DFT results

r²SCAN+SOC run on ordered Sc2In0.5Al0.5 (space group P-6m2, no. 187), under +3% shear between [0001] and [1-100] finished: calculated band gap Eg = 0.00 eV
r2SCAN run on LiO (space group C2/m) finished: calculated band gap Eg = 3.23 eV [observed: LiO (P63/mmc): optical gap 3.0 eV (powder, 295 K, UV/Vis diffuse reflectance)]
WC run on sylvite (KCl) finished: calculated band gap Eg = 5.19 eV [observed: band gap 8.48 eV (NaCl structure)]
HISS+SOC run on Al2GaLa2Ge (space group P-6m2, no. 187), biaxial ε∥ = +1%, (0001) plane finished: calculated band gap Eg = 0.00 eV